Computed values

formula & symmetry & case & functional & remark & result & measured \\
\hline
SnGeSiCO8 & Imm2 & - & PBEsol & without LO-TO splitting & ω$_{max}$(Γ) 2424 1/cm & - \\
HfTi$_{2}$NbN$_{4}$ & P2/m & at 16 GPa & PW91 & - & calculated band-gap energy 0.00 eV & - \\
TaAl & P4/mmm & -1% [001] uniaxial strain & PBEsol & - & mean atomic volume 16.3 Å3/atom & - \\
NbW$_{2}$Mo$_{2}$ & Fmmm & -1% [100] uniaxial strain & PBE & - & maximum first-shell bond length around tungsten 3.258 angstrom; average lateral strain 0.277 % & - \\
Ag$_{3}$Sb & Pmm2 & +1% (100) biaxial strain & PBE & - & mean atomic volume 20.3 Å3/atom & unstrained Ag3Sb (Pmm2): volume 18.93 Å³/atom (diffraction) \\
CaCu$_{5}$ & F$\bar{4}$3m & - & PBE & - & mass per unit volume 6.714 g/cc; mean nearest-neighbor separation 2.631 angstrom; lattice parameter a 7.074 angstrom; avg. 1NN shell distance (Cu site) 2.686 angstrom & - \\
YF$_{3}$ & Pm$\bar{3}$m & - & PBEsol & doubtful & hole conductivity effective mass (directional harmonic mean) 4.394 mₑ & - \\
Sr2CuO3 & Immm & -2.4% biaxial strain in the (001) plane, other dimensions held & PET-OMat-S (machine-learned potential) & - & strain energy 12.28 meV atom⁻¹; mean in-plane stress σ$_{∥}$ (positive = tensile) -5.898 GPa & - \\
CoPtNi$_{2}$Si$_{4}$ & P2$_{1}$/m & - & SevenNet-0 (machine-learned potential) & - & mean atomic volume 12.8 Å3/atom & - \\
Ta$_{2}$N$_{2}$PBr & Pc & - & optB88-vdW & - & calculated band-gap energy 0.00 eV & - \\
Hf2Si3C5 & P3m1 & +1% biaxial strain in the (11-20) plane & PBEsol & - & mean atomic volume 12.6 Å3/atom & - \\
rutile-type WO$_{2}$ & - & (001) in-plane biaxial strain of +2.4%, no out-of-plane cell relaxation & PBE & doubtful & density of states within about 0.2 eV of the Fermi energy 0.248 states/eV per atom & - \\
ordered Mg$_{0.5}$Cd$_{0.5}$Cl$_{2}$ & - & nanosheet, isotropic in-plane strain of -0.75% & revPBE+D3(BJ) & - & electron affinity 3.26 eV & - \\
MoSTe & - & nanosheet, uniaxially strained by +2% along a shortest lattice vector & PBEsol+D3(BJ) & - & strain energy 4.281 meV atom⁻¹; uniaxial stress (tension positive) 2.142 N/m & - \\
Na2InAl & F-43m & - & PBEsol & without LO-TO splitting & ω$_{max}$(Γ) 203 1/cm & - \\
Cs6OI4 & R-3c & - & PBE & without LO-TO splitting & ω$_{max}$(Γ) 191 1/cm & - \\
NbW$_{3}$Si$_{8}$ & Cmmm & - & MACE-MPA-0 (machine-learned potential) & without LO-TO splitting & ω$_{max}$(Γ) 410 1/cm & - \\
BAl$_{5}$N$_{5}$P & P3m1 & - & PET-OMat-S (machine-learned potential) & - & mean atomic volume 10.9 Å3/atom & - \\
Hg$_{4}$Zn$_{4}$S$_{5}$Se$_{3}$ & Cm & uniaxial [100] strain of +3%, laterally clamped & PBEsol & - & strain energy 6.285 meV atom⁻¹; σ (uniaxial, tension positive) 2.941 GPa & - \\
ilmenite-type LiAsO$_{3}$ & R$\bar{3}$ & +0.8% (0001) biaxial strain & PBEsol & - & perpendicular strain ε$_{⊥}$ along the (0001) normal -0.217 % & - \\
Cd2HgS3 & P3m1 & -1% biaxial strain in the (0001) plane & PBEsol0 & - & calculated lowest direct band-gap energy E$_{dir}$ 1.895 eV & - \\
SbNbO$_{4}$ & P$\bar{4}$m2 & - & PBE & - & ΔH$_{f}$ -1.72 eV/atom & - \\
KCuNbN$_{2}$ & P$\bar{4}$m2 & (100) in-plane biaxial strain of +1.6%, no out-of-plane cell relaxation & PET-MAD-S 1.6 (machine-learned potential) & - & strain energy 3.207 meV atom⁻¹; mean in-plane stress σ$_{∥}$ (positive = tensile) 1.907 GPa & - \\
CSi5 & Imm2 & at 2 GPa & PBEsol & - & density of states within about 0.2 eV of the Fermi energy 0.085 states/eV per atom & - \\
PtSi$_{2}$C$_{2}$Sn & P3m1 & - & PET-MAD-S 1.6 (machine-learned potential) & - & mean atomic volume 13.7 Å3/atom & - \\
Sr$_{2}$HfPbO$_{6}$ & P4/mmm & - & vdW-DF-cx & - & calculated band-gap energy 0.73 eV & - \\
PbGe$_{5}$ & P2$_{1}$ & -1% (001) biaxial strain & PBEsol & doubtful & strain energy 1.681 meV atom⁻¹ & - \\
Al2ZnO4 & R3m & - & PBE & - & ΔH$_{f}$ -2.48 eV/atom & Al2ZnO4 (gahnite, Fd-3m): formation enthalpy -493.6 kcal/mol (298 K) \\
CoCl$_{2}$ & - & nanosheet, uniaxial strain of +1.5% parallel to the shortest primitive vector, no Poisson relaxation & r2SCAN & without LO-TO splitting & ω$_{max}$(Γ) 261 1/cm & - \\
InB$_{3}$N$_{3}$Sb & Pmm2 & at 8 GPa & PBE+D3(BJ) & - & mean atomic volume 14.4 Å3/atom & - \\
In3Ga2AlP6 & Cm & - & r²SCAN+D3(BJ) & - & hole conductivity effective mass (directional harmonic mean) 0.235 mₑ & - \\
YRu2P2 & I4/mmm & - & r²SCAN+SOC & - & calculated band-gap energy 0.00 eV & - \\